compound	symmetry	case	experimental value	theory	remark	result
Sc2TiGaO	P4/mmm, no. 123	-	-	r²SCAN	-	heat of formation -1.5 eV atom⁻¹
Co2VSi3	P-4m2	-	-	r²SCAN	without LO-TO splitting	ω_max(Γ) 403 1/cm
ordered Cd0.8Zn0.2S0.2Te0.8	R3m, no. 160	-1.5% isotropic strain within the (11-20) plane	-	GGA-PBEsol	without LO-TO splitting	ω_max(Γ) 274 1/cm
monoclinic gallium(III) oxide	-	uniaxial [010] strain of -2%	unstrained Ga2O3 (beta, monoclinic, C2/m): band gap = 4.6 eV (powder, 300 K, diffuse reflectance)	r²SCAN	-	calculated electronic band gap 3.1 eV
magnesium sulfide (MgS)	F-43m, no. 216	-	-	B3LYP	-	calculated electronic band gap 4.9 eV
Zn2SnSiAs4	I-42m	+1.6% biaxial strain in the (001) plane	-	PET-OMAD-S (machine-learned potential)	-	atomic volume 23 Å^3/atom
CsLiCdTe2	I-4m2, no. 119	-	-	GGA-PBEsol	-	atomic volume 33 Å^3/atom
BiAlF6	R-3, no. 148	at 16 GPa	-	HSE	-	calculated smallest direct gap 6.826 eV
Pb5SnS4Se2	P-3m1	-1.2% biaxial strain in the (11-20) plane	-	r2SCAN+rVV10	-	atomic volume 26 Å^3/atom
Ge3Ga3Sb3SeS2	P31m, no. 157	+2% strain along the [11-20] axis, no transverse cell relaxation	-	MACE-MPA-0+D3(BJ) (machine-learned potential)	without LO-TO splitting	ω_max(Γ) 240 1/cm
NbWO4	Pm, no. 6	-	-	rVV10	doubtful: the cell and its end members may not have kept one structure	mixing energy relative to NbO2 and WO2 in the R3m structure -6.139 meV/atom
CaRhNiGa2	I-4m2, no. 119	-	-	AM05	-	calculated electronic band gap 0.0 eV
CS2	Cmce	-	-	B3PW91	-	calculated smallest direct gap 4.521 eV
Hf2Pd3Ag	P4mm, no. 99	uniaxial [001] strain of -0.5%	-	BEEF-vdW	-	atomic volume 18 Å^3/atom
ordered AlP0.6Sb0.4	I-4m2, no. 119	-	-	HSE	-	calculated electronic band gap 1.5 eV
AgAlO2	I-42d	-	-	GGA-PBEsol	-	calculated smallest direct gap 0.773 eV
ordered In0.2Al0.8As0.8Sb0.2	R3m, no. 160	-	-	r2SCANh	-	calculated electronic band gap 1.6 eV
ilmenite-type ZnSnO3	R-3	+3.6% uniaxial strain along [0001], other dimensions held	-	rigid-ion Morse (force field)	without LO-TO splitting	ω_max(Γ) 726 1/cm
B2 rhodium aluminide	-	-	-	r2SCAN+SOC	-	electronic DOS in a window of about ±0.4 eV centered on the Fermi energy 0.322 states/eV per atom
ordered Mg0.125Cd0.875S0.125Se0.875	P3m1, no. 156	-1% isotropic strain within the (0001) plane	-	HSE	-	lowest q = 0 optical phonon frequency ν_opt (minus sign if imaginary) 18.01 1/cm
AgBS2	C2/c, no. 15	-3% isotropic strain within the (001) plane	-	HSE06+D3	-	longest Ag–X distance (X = first-shell neighbor) 2.386 Å; lattice strain perpendicular to the (001) planes 2.722 %
Ga2Se2S	Cm, no. 8	-	-	rVV10	-	heat of formation -0.5 eV atom⁻¹
Al3InAsBi3	Pmm2, no. 25	-	-	HSE	-	calculated electronic band gap 0.2 eV
NaLiZnSe2	P3m1, no. 156	-	-	GGA-PBEsol	-	electron effective mass m* 0.13 m0
WPt3S8	P-3m1, no. 164	-	-	SCAN+rVV10	-	heat of formation -0.6 eV atom⁻¹
MnAu2	I4/mmm, no. 139	at the lattice parameters of TiAu2	-	MACE-MPA-0 (machine-learned potential)	without LO-TO splitting	ω_max(Γ) 160 1/cm
Ga7P3As3Sb	R3m	-	-	r²SCAN	-	lowest q = 0 optical phonon frequency ν_opt (minus sign if imaginary) 35.92 1/cm
TaIr5	Cmmm, no. 65	+1.5% isotropic strain within the (001) plane	-	r2SCAN+rVV10+SOC	-	electronic DOS in a window of about ±0.2 eV centered on the Fermi energy 0.578 states/eV per atom; E(ε) − E(0) 12.08 meV/atom; mean in-plane stress (negative in compression) 8.743 GPa
PdGeS4	P2/m, no. 10	at 2 GPa	-	optPBE-vdW	doubtful: the gap is so narrow that the bands may be crossed or inverted	calculated smallest direct gap 0.657 eV
Hf2Zr2CN3	P3m1, no. 156	-	-	GGA-PBEsol	-	heat of formation -1.6 eV atom⁻¹
ZrNb2AlC2	P63/mmc, no. 194	-	-	PET-OMAD-S (machine-learned potential)	-	elastic stiffness c44 135.2 GPa; VRH Poisson's ratio 0.228; polycrystalline longitudinal sound velocity 7.001 km/s; transverse acoustic velocity vT in polycrystalline form 4.159 km/s; Debye temperature ΘD from the average sound velocity 570.6 K
Cs3Ag3Sb2	R-3m, no. 166	-	-	GGA-PBEsol	-	orientationally averaged effective hole mass (harmonic average) 0.669 m0; VRH shear modulus G 6.94 GPa; Hill-averaged Young's modulus 18.46 GPa; elastic stiffness c11 27.70 GPa; elastic stiffness c12 11.48 GPa